Sc2OSe2 (space group #12); DFT-HSE06; calculated E_g (direct): 2.47 eV
Hg2CdTeSe2 (space group I-4m2); HSEsol; calculated E_g (direct): 0.16 eV; theoretical density: 7.37 g/cc; E_hull (compound itself excluded from the hull): 14 meV per atom
CaGa2S4 (space group Cccm); DFT-HSE06; calculated E_g (direct): 3.92 eV; calculated E_g (with SOC): 3.78 eV; vs measured: CaGa2S4 (orthorhombic, Fddd): band gap 4.2 eV
Sr3SiO5 (space group #186); DFT-HSE06; calculated E_g (direct): 4.21 eV
AlGeSe3 (space group #162); DFT-HSE06; calculated E_g (direct): 2.37 eV
SnHgAg2Se2S2 (space group #5); DFT-HSE06; calculated E_g (direct): 0.73 eV
lanthanum gallium selenide LaGaSe2 (space group #6); DFT-HSE06; calculated E_g (direct): 1.70 eV; theoretical density: 6.15 g/cc; E_hull (compound itself excluded from the hull): 33 meV per atom
Ga2ZnGeN4 (space group #121); DFT-HSE06; calculated E_g (direct): 3.00 eV; theoretical density: 6.10 g/cc; E_hull (compound itself excluded from the hull): 9 meV per atom; vs measured: Ga2ZnGeN4 (alloy, P63mc): band gap 3.02 eV
CdTeSe2 (space group #4), spin-unpolarized; HSE06+D3; calculated E_g (direct): 1.56 eV; theoretical density: 5.48 g/cc
defect chalcopyrite Ga2ZnSe4; DFT-HSE06; calculated E_g (direct): 2.49 eV; theoretical density: 5.04 g/cc; E_hull (compound itself excluded from the hull): -26 meV per atom; vs measured: band gap 2.2 eV (defect chalcopyrite, 298 K, approximate), density 5.21 g/cm³ (defect chalcopyrite, structure assignment uncertain)
scandium vanadium oxide Sc4V2O9 (space group #165); r2SCAN+U; calculated E_g (direct): 1.51 eV
HgSiN2 (space group Pna21); DFT-HSE06; calculated E_g (direct): 2.13 eV